Calculated properties

Compound  Space group  Case  Functional  Remark  Result  measured
rhombohedral tungsten disulphide  -  -  MACE-MPA-0+D3(BJ) (machine-learned potential)  -  volume 17.7 Å³/atom  volume = 17.74 Å³/atom (diffraction)
BeZn<sub>2</sub>Te<sub>3</sub>  #156  P = 0.5 GPa  HSE06  -  lowest optical phonon at the zone centre (negative if imaginary) 41.34 cm⁻¹  -
HfZrSi2As2  P4mm  on the lattice of HfZrGe2As2  PBEsol  -  resistivity from phonons at 300 K (in the basal plane) 16.04 μΩ cm; resistivity from phonons at 300 K (along c) 72.44 μΩ cm; electron-phonon coupling constant λ 0.459; electrons' mean free path at 300 K 7.701 nm  -
CdI2-type vanadium ditelluride  -  under biaxial strain of -1.5% in the (0001) plane  LDA  doubtful; without LO-TO splitting  highest zone-center phonon frequency 307 cm-1  -
ZrTi<sub>2</sub>Pd  #123  -  PET-OMAD-S (machine-learned potential)  -  shear modulus (Hill average) 44.95 GPa; Young's modulus (Hill average) 119.1 GPa; elastic constant C11 156.9 GPa; elastic constant C12 110.5 GPa; elastic constant C13 84.58 GPa; elastic constant C33 152.0 GPa  -
MgCdSeTe  #160  -  PET-OMat-S (machine-learned potential)  -  elastic constant C44 11.71 GPa; Poisson's ratio (Hill average) 0.339; longitudinal speed of sound in a polycrystal 3.550 km/s; transverse speed of sound in a polycrystal 1.752 km/s; elastic Debye temperature 185.1 K  -
AlIn<sub>3</sub>S<sub>8</sub>  #8  -  optPBE-vdW  doubtful: it includes the strain energy of another functional's geometry  formation energy -0.61 eV/atom  -
Ba<sub>3</sub>Al<sub>2</sub>MoO<sub>9</sub>  #164  -  HSE06  -  calculated band gap 3.04 eV  -
Rh3P2  P-4m2  -  PBEsol+DMFT  -  largest lasting moment of a d shell in the paramagnet 0.063 μB; largest instantaneous moment of a d shell 1.177 μB; mass enhancement of the quasiparticles 1.088  -
Cd<sub>3</sub>IrAu<sub>2</sub>  #123  -  PET-OMAD-S (machine-learned potential)  -  shear modulus (Hill average) 28.48 GPa; Young's modulus (Hill average) 79.47 GPa; elastic constant C11 150.3 GPa; elastic constant C12 104.1 GPa; elastic constant C13 121.3 GPa; elastic constant C33 144.0 GPa  -
SnGeSi3  R3m  -  PBEsol  -  elastic Debye temperature 376.9 K  -
Ti<sub>3</sub>Cu<sub>2</sub>  #139  P = 4 GPa  r2SCAN  -  density of states within about 0.2 eV of the Fermi level 0.999 states/eV per atom  -